Calculated properties

In2NAs [P-4m2], -2.4% biaxial strain in the (001) plane
functional: r²SCAN
a: 3.830 Å
unit-cell parameter c: 5.709 Å
ρ_calc: 6.315 g/cm^3
average distance from each atom to its closest neighbor: 2.316 Å
shortest N nearest-neighbour distance: 2.233 Å
largest N–ligand distance in the first coordination shell: 2.233 Å

AgAlO2 [P6_3/mmc, No. 194]
functional: r²SCAN
a: 2.880 Å
unit-cell parameter c: 12.26 Å
ρ_calc: 6.293 g/cm^3
average distance from each atom to its closest neighbor: 1.966 Å
d_min(Ag–any atom): 2.110 Å
observed: a = 2.896, c = 12.219 Å (structure determination)

rock-salt TiN [Fm-3m], -2.4% biaxial strain in the (111) plane
functional: r²SCAN
a: 4.188 Å
ρ_calc: 5.601 g/cm^3
average distance from each atom to its closest neighbor: 2.094 Å
shortest Ti nearest-neighbour distance: 2.094 Å
largest Ti–ligand distance in the first coordination shell: 2.094 Å
strain along the (111) plane normal: 1.584 %
observed: unstrained TiN (Fm-3m): density 5.43 g/cm³ (theoretical density); unstrained TiN (fcc, Fm-3m): a = 4.24 Å (bulk)

AgZnVO4 [I-4, No. 82]
functional: HSE
a: 5.174 Å
unit-cell parameter c: 8.190 Å
ρ_calc: 4.365 g/cm^3
average distance from each atom to its closest neighbor: 1.837 Å
shortest Ag nearest-neighbour distance: 2.394 Å
largest Ag–ligand distance in the first coordination shell: 2.394 Å

V2Al3 [C2/m], -1% uniaxial strain along [001]
functional: r²SCAN
a: 9.102 Å
lattice constant b: 3.402 Å
unit-cell parameter c: 6.361 Å
ρ_calc: 4.253 g/cm^3
average distance from each atom to its closest neighbor: 2.602 Å
shortest V nearest-neighbour distance: 2.533 Å

CaMgVI6 [P312, No. 149], +1% (0001) biaxial strain
functional: HSE06+D3
a: 7.429 Å
unit-cell parameter c: 7.058 Å
ρ_calc: 4.316 g/cm^3
average distance from each atom to its closest neighbor: 2.919 Å
shortest Mg nearest-neighbour distance: 2.940 Å
largest Mg–ligand distance in the first coordination shell: 2.940 Å

HfIr3 [Pm-3m, No. 221]
functional: r²SCAN
a: 3.942 Å
ρ_calc: 20.47 g/cm^3
average distance from each atom to its closest neighbor: 2.787 Å
shortest Hf nearest-neighbour distance: 2.787 Å
largest Hf–ligand distance in the first coordination shell: 2.787 Å
observed: a = 3.926 Å (diffraction)

CsPbBr3 [Cmcm, No. 63], +1.2% (010) biaxial strain
functional: r²SCAN
a: 4.565 Å
lattice constant b: 14.53 Å
unit-cell parameter c: 11.75 Å
ρ_calc: 4.942 g/cm^3
average distance from each atom to its closest neighbor: 3.173 Å
shortest Br nearest-neighbour distance: 3.030 Å
observed: unstrained CsPbBr3 (orthorhombic, Pnma): density 4.87 g/cm³ (300 K)

CaS [P6_3/mmc, No. 194]
functional: r²SCAN
a: 3.964 Å
unit-cell parameter c: 6.907 Å
ρ_calc: 2.549 g/cm^3
average distance from each atom to its closest neighbor: 2.867 Å
shortest S nearest-neighbour distance: 2.867 Å
largest S–ligand distance in the first coordination shell: 2.867 Å
observed: CaS (cubic, Fm-3m): density 2.6 g/cm³

ZrNbMoIr [F-43m, No. 216]
functional: r²SCAN
a: 6.487 Å
ρ_calc: 11.49 g/cm^3
average distance from each atom to its closest neighbor: 2.809 Å

NbFe2In [Fm-3m, No. 225]
functional: HSE
a: 6.068 Å
ρ_calc: 9.494 g/cm^3
average distance from each atom to its closest neighbor: 2.628 Å
shortest Nb nearest-neighbour distance: 2.628 Å
largest Nb–ligand distance in the first coordination shell: 2.628 Å

BeZnGe2N4 [I-4, No. 82], at 3 gigapascals
functional: r²SCAN
a: 4.329 Å
unit-cell parameter c: 8.610 Å
ρ_calc: 5.674 g/cm^3
average distance from each atom to its closest neighbor: 1.831 Å
shortest Be nearest-neighbour distance: 1.789 Å
largest Be–ligand distance in the first coordination shell: 1.789 Å

BaCaBiF [P4/nmm]
functional: r²SCAN
a: 4.994 Å
unit-cell parameter c: 9.819 Å
ρ_calc: 5.497 g/cm^3
average distance from each atom to its closest neighbor: 2.950 Å

Sr2AlO3H [I4mm, No. 107], at 6 gigapascals
functional: r²SCAN
a: 3.704 Å
unit-cell parameter c: 12.52 Å
ρ_calc: 4.856 g/cm^3
average distance from each atom to its closest neighbor: 2.092 Å
shortest H nearest-neighbour distance: 2.262 Å
largest H–ligand distance in the first coordination shell: 2.734 Å

BaSn2O3 [C2/c, No. 15]
functional: r²SCAN
a: 5.691 Å
lattice constant b: 10.82 Å
unit-cell parameter c: 8.150 Å
ρ_calc: 5.593 g/cm^3
average distance from each atom to its closest neighbor: 2.163 Å
β angle of the conventional unit cell: 90.76 °

KCdP [P4/nmm, No. 129]
functional: r²SCAN
a: 4.472 Å
unit-cell parameter c: 7.745 Å
ρ_calc: 3.913 g/cm^3
average distance from each atom to its closest neighbor: 2.944 Å